Computed values

Compound & Symmetry & System & Method & Remark & Result & measured \\
\hline
Sn4As3 & R-3m & (10-11) surface, 10.6 Å film & PBEsol & - & work function 4.5 eV & - \\
CdAs2O6 & P-31m & (11-20) surface, 4.9 Å film & PBEsol & - & mean distance to the nearest neighbour 1.799 Å; distance between the film's outermost nuclei 4.266 Å; shortest distance between two atoms 1.683 Å & - \\
MoTe2 & P21/m & - & rev-vdW-DF2 & - & energy of formation -0.2 eV/atom & formation enthalpy = -84 kJ/mol (powder, 298.15 K, quoted from O'Hare and Hope) \\
ferroelectric lithium metaniobate & - & (11-20) surface, 7.7 Å film & PBEsol & - & electron affinity 4.3 eV & LiNbO3 (R3c): electron affinity = 1.5 eV \\
ReRh & - & (110) slab, about 10 Å thick ({100} on the underlying cubic axes), with Pt for the outermost Rh & PBE & - & density of states within about 0.2 eV of the Fermi level 1.194 states/eV per atom & - \\
trigonal hafnium(IV) telluride & P-3m1, #164 & two-dimensional structure, 3 layers & PBEsol & - & density of states within about 0.2 eV of the Fermi level 0.245 states/eV per atom & - \\
CsCl-type HfRu & - & (110) surface, 13.6 Å film & PBEsol & - & mean distance to the nearest neighbour 2.719 Å; distance between the film's outermost nuclei 11.36 Å; shortest distance between two atoms 2.619 Å & - \\
monoclinic Ba$_{2}$SrHf$_{3}$O$_{9}$ & P2/m, #10 & neutral vacant O site (site 3 of 4), 30-atom cell & HSE06@PBE & - & calculated widest gap near the Fermi level 3.471 eV; calculated gap between filled and empty levels 1.264 eV & - \\
WMoO6 & P4mm & neutral W vacancy, 32-atom cell, from the pure elements & PBEsol & - & defect formation energy 17.4 eV & - \\
hexagonal Fe$_{2}$SeTe & P-6m2, #187 & (11-20) surface, 7.8 Å film & PBE & doubtful: it includes the strain energy of another functional's geometry & surface energy 0.9 J/m2 & - \\
trigonal MgPbI$_{4}$ & P-3m1, #164 & neutral vacant Pb site, 24-atom cell & LDA & - & calculated widest gap near the Fermi level 2.473 eV; calculated gap between filled and empty levels 0.000 eV & - \\
orthorhombic In$_{2}$GaP$_{2}$As & Imm2, #44 & (100) surface, 8.2 Å film & r2SCAN+D3(BJ) & - & electron affinity 3.9 eV & - \\